Computed values

- YZrPt$_{6}$ (space group P4/mmm, tetragonal): DFT-r2SCAN V/N 16.7 Å3/atom
- CuAlGeSe$_{4}$ (space group I$\bar{4}$, tetragonal): r2SCAN's bands fitted to HSE06's (with spin-orbit coupling) band gap used in the calculation (HSE06 with spin-orbit coupling) 1.95 eV
- B2 LuRh: DFT-r2SCAN enthalpy of formation -1.02 eV per atom
- Sc$_{4}$O$_{5}$ (space group I4/m, tetragonal): phonons alone in r2SCAN, at 300 K electron mean free path at room temperature 5.0 nm, intrinsic (phonon-limited) resistivity ρ at room temperature 30.07 uOhm cm
- Al$_{2}$Ge$_{2}$O$_{7}$ (space group C2/c, monoclinic), temperature: 300: DFT-HSE06 BTE-calculated κ$_{latt}$ in the direction of easiest heat flow at room temperature (DFT-HSE06) 13.33 W/(m·K), isotopically pure mean κ$_{L}$ at room temperature (HSE06, BTE) 13.07 W/(m·K), fraction of the scattering of heat-carrying phonons arising from four-phonon (4ph) processes in an HSE06 Boltzmann transport calculation at room temperature 8.4 %, Λ at κ$_{cum}$/κ$_{L}$ = 0.5 (HSE06 phonon BTE, 300 K) 115.7 nm, HSE06 lattice thermal conductivity in the a direction at room temperature from the phonon BTE 12.95 W/(m·K), lattice contribution to the thermal conductivity along b at room temperature (Boltzmann transport, HSE06 hybrid functional) 13.14 W/(m·K)
- Ta$_{5}$As$_{4}$ (space group I4/m, tetragonal): r2SCAN+rVV10 crystallographic density D$_{x}$ 12.13 g/cm³, E$_{compound}$ − E$_{competing}$ phases 0 meV atom⁻¹, E$_{coh}$ 6.60 eV per atom, DOS(E$_{F}$) 0.29 per eV per atom
- ordered Cd$_{0.5}$Zn$_{0.5}$SiP$_{2}$ (space group I$\bar{4}$, tetragonal): r2SCAN, static, by perturbation theory max. static d$_{eff}$ (all polarizations parallel) 76.87 pm/V, powder-averaged static SHG coefficient 56.26 pm/V
- NiGa2O4 (space group Imma): r2SCAN+U enthalpy of formation -1.95 eV per atom
- InGeSe$_{3}$ (space group P$\bar{3}$1m, trigonal): DFT-r2SCAN modulus of elasticity in shear 13 GPa, Young modulus 33 GPa
- Sc$_{3}$ZnO (space group Pm$\bar{3}$m, cubic): phonons alone in r2SCAN, at 300 K electronic mean free path ℓ at room temperature from r²SCAN, with any spin–orbit coupling correction included 9.2 nm, ρ$_{ph}$(300 K) from r2SCAN with any SOC correction 23.69 uOhm cm
- Y4Ti3SnO14 (space group R-3m): MPB, on r2SCAN with the gap of HSE06 minimum center-to-center spacing of two waveguides at a wavelength of 450 nm 679 nm
- CrB-type NbB(0 1 0) slab (space group Cmcm, orthorhombic): DFT-r2SCAN WF 3.92 eV; vs observed: NbB (Cmcm): work function 3.58 eV (extrapolated to 0 K from linear high-temperature dependence)
- Sc$_{3}$GaS$_{6}$ (space group R3, rhombohedral): AMSET without the carriers' screening of phonons (r2SCAN's bands fitted to HSE06's, with spin-orbit coupling) AMSET-calculated electron mobility μ$_{e}$ at 600 K 5 cm²/(V s), n-type PF_max at 600 K calculated with AMSET 9.5 μW/(cm K²), AMSET thermopower at n = 10¹⁹ cm⁻³ and T = 600 K -497 uV/K, maximum n-type thermoelectric figure of merit at 600 K for an assumed κ$_{L}$ 0.45, second-best-axis μ$_{n}$ at 600 K computed with AMSET 6 cm²/(V s), electron POP scattering rate at 600 K (undoped crystal) 325.1 per ps
- Ni$_{19}$Ge$_{12}$ (space group C2, monoclinic): DFT-r2SCAN middle principal plasma frequency normalised by the highest 0.98, α$_{sol}$ (flat surface) 42 %, visible light transmittance of a film 10 nm thick 35 %, quasi-static Q$_{LSPR}$ (−ε$_{1}$/ε$_{2}$) at 633 nm 0.32, reflectivity at 633 nm 55 %, difference in %R between polarizations (λ = 633 nm) 5 points
- Ta$_{3}$Mo (space group Immm, orthorhombic): DFT-r2SCAN enthalpy of formation -0.12 eV per atom
- Ho$_{2}$O$_{2}$(SO$_{4}$) (space group C2/c, monoclinic): DFT-HSE06 BTE-calculated κ$_{latt}$ in the direction of easiest heat flow at room temperature (DFT-HSE06) 4.31 W/(m·K)
- In6Se7 (space group P21/m): evGW0 theoretical VBM–CBM gap 0.67 eV; vs observed: band gap 0.52 eV (thermal activation of intrinsic conductivity)
- La$_{5}$In$_{2}$Te$_{2}$ (space group Cmce, orthorhombic): r2SCAN+rVV10 enthalpy of formation -1.12 eV per atom
- InGeTe (space group R-3m): r2SCAN+rVV10 phonon mean-free-path at a normalised accumulated thermal conductivity of 0.5 at room temperature (Peierls–Boltzmann equation, r²SCAN) 85.6 nm, fractional four-phonon contribution to the inverse lifetime of heat-carrying phonons at room temperature from Boltzmann transport theory at the r2SCAN level 17.3 %
- Na$_{2}$MgSiO$_{4}$ (space group Pc, monoclinic): HSE06, without spin-orbit coupling theoretical bandgap of the photodiode absorber 5.64 eV
- Nb$_{8}$V(1 1 0) slab (space group I4/mmm, tetragonal): DFT-r2SCAN surface energy per unit area 2.22 J m⁻²
- CaY$_{4}$Si$_{3}$O$_{13}$ (space group P6$_{3}$, hexagonal): DFT-r2SCAN magnetization M 0.00 μ_B/atom
- AgSbSiO$_{5}$ (space group Pnna, orthorhombic): r2SCAN0 enthalpy of formation -1.88 eV per atom
- Sr2ZnAsN (space group P21/m): r2SCAN+rVV10 bulk modulus K 59 GPa
- Sr$_{2}$NiSi (space group P2$_{1}$/m, monoclinic): DFT-r2SCAN (remark: the magnetic order is undecided) magnetization M 0.01 μ_B/atom
- ScZr2In (space group P4/mmm): r2SCAN+rVV10 V/N 22.2 Å3/atom
- CaY$_{3}$Pt$_{2}$ (space group Pmc2$_{1}$, orthorhombic): r2SCAN+rVV10 crystallographic density D$_{x}$ 7.70 g/cm³, E$_{compound}$ − E$_{competing}$ phases 19 meV atom⁻¹, E$_{coh}$ 5.50 eV per atom, DOS(E$_{F}$) 0.95 per eV per atom
- cubic K$_{2}$MnF$_{6}$: DFT-HSE06 theoretical VBM–CBM gap 5.80 eV
- HoIrSi$_{2}$(1 0 0) slab (space group Cmcm, orthorhombic): DFT-r2SCAN surface energy per unit area 1.66 J m⁻²
- NaCl-type InTe, spin-orbit: if heavy: the bands' velocities (r2SCAN, with PBEsol's spin-orbit correction) unscreened plasma frequency (r2SCAN, spin-orbit corrected where applicable) 6.57 eV
- CsCl-type RuSi (space group Pm-3m): r2SCAN with the coupling to phonons Sommerfeld coefficient γ (r2SCAN, SOC-corrected where applicable) 0.61 mJ/(mol K²)
- Ag$_{2}$MgGeSe$_{4}$ (space group I$\bar{4}$, tetragonal): DFT-r2SCAN κ$_{L}$ along the highest-κ direction at room temperature (r2SCAN, BTE) 0.53 W/(m·K)